{"formula": "monoclinic Ba2LaNbO6", "sg": "C2/m", "case": "+3% shear strain between [010] and [100]", "xc": "PBEsol", "energy relative to the unstrained cell [meV/atom]": 1.279, "shear stress [GPa]": 0.903}
{"formula": "orthorhombic Nb3B4", "sg": "Immm", "xc": "LAK", "density of states within about 0.2 eV of the Fermi level [states/eV per atom]": 0.275}
{"formula": "cubic K3TeO4F", "sg": "P-43m", "xc": "PBEsol", "energy of formation [eV/atom]": -1.66}
{"formula": "tetragonal NaCd2InSe4", "sg": "I-42m", "xc": "HSE06", "calculated band gap [eV]": 1.89}
{"formula": "BP", "sg": "P63/mmc", "case": "+1.5% biaxial strain in the (0001) plane", "xc": "r²SCAN+rVV10", "mean electron mass [m_e]": 0.47, "observed": "unstrained BP (zincblende, F-43m): electron mass 0.67 m_e (300 K)"}
{"formula": "SrCaCu4O4", "sg": "I-4m2", "case": "+6.75% shear strain between [100] and [001]", "xc": "LDA", "remark": "doubtful: the cells may differ in a second way, such as a distortion that only some of them made, so their differences needn't come from the stated change", "calculated band gap [eV]": 1.57}
{"formula": "rhombohedral CaTl2Se2O8", "sg": "R-3m", "xc": "SevenNet-0 (machine-learned potential)", "lowest optical phonon at the zone centre (negative if imaginary) [cm⁻¹]": -53.21}
{"formula": "tetragonal lead", "sg": "I4/mmm", "xc": "PBEsol", "volume [Å³/atom]": 30.0, "observed": "Pb (Fm-3m): volume 30.33 Å³/atom (diffraction)"}